First-principles data

DFT (PBEsol) predicts that Ti6PdPt in No. 200 has a frequency of the lowest Γ-point optical mode (negative values denote imaginary frequencies) of 125.5 cm^-1.
optPBE-vdW predicts that Pd2AlPb3 in No. 42 has a calculated bandgap of 0.00 eV.
DFT (PBEsol) predicts that TiV2AlC2 in No. 194 has a frequency of the lowest Γ-point optical mode (negative values denote imaginary frequencies) of 88.32 cm^-1.
r2SCAN meta-GGA gives Cd3Mg4SSe6 in No. 8 (remark: doubtful) a directionally averaged hole effective mass (harmonic mean) of 0.502 mₑ.
WC gives Ta4Zr in No. 87 a N(E) within ~0.2 eV of EF of 1.429 states/eV per atom.
r²SCAN+rVV10 gives SnPSe in No. 52 a unit-cell edge length a of 5.312 Å, a unit cell dimension b of 10.60 Å, a c of 11.81 Å, a crystallographic density Dx of 4.567 g/cm3, a nearest-neighbor distance averaged over all atoms of 2.425 Å and a shortest center-to-vertex distance in the Sn coordination polyhedron of 2.534 Å.
HSEsol gives WPtNi6 in No. 123 a calculated bandgap of 0.00 eV.
PET-OMat-S (machine-learned potential) gives TiNi3 in No. 59 an incompressibility of 190 GPa.
When unstrained CrSi2 (P6422) is measured, the volume is 12.02 Å³/atom (diffraction). DFT (PBEsol) gives hexagonal chromium disilicide ([11-20] axis strained uniaxially by +1%) a mean atomic volume of 11.7 Å³/atom.
DFT-LDA gives Hf2ZrSe4Te2 in No. 8 (external pressure of 8 GPa) a N(E) within ~0.2 eV of EF of 0.247 states/eV per atom.
HSE06 hybrid DFT predicts that ZnAlSbSe in No. 160 has a calculated bandgap of 0.97 eV.
MGGAC gives Pt2Ni3Al5 in C2/m (+3% biaxial strain in the (001) plane, other dimensions held) a N(E) within ~0.2 eV of EF of 0.384 states/eV per atom.
r2SCAN meta-GGA gives ordered Cd0.25Hg0.25Zn0.5Te in No. 6 ((001) in-plane biaxial strain of -2.4%) a conduction-band effective mass of 0.09 mₑ.
r2SCAN meta-GGA predicts that CaMgAuSi2 in No. 119 (constrained to the SrMgAuSi2 lattice) has an incompressibility of 62 GPa.
In experiments on PtO2 (P-3m1), the band gap is 1.8 eV (nanostructure, quoted from Jin et al.). HSE06 hybrid DFT gives PtO2 in Pa-3 (-2.4% biaxial strain in the (111) plane) a calculated bandgap of 1.05 eV.
MACE-MPA-0 (machine-learned potential) predicts that ordered LaCd0.5Zn0.5PO in No. 115 has an E_form of -1.91 eV per atom.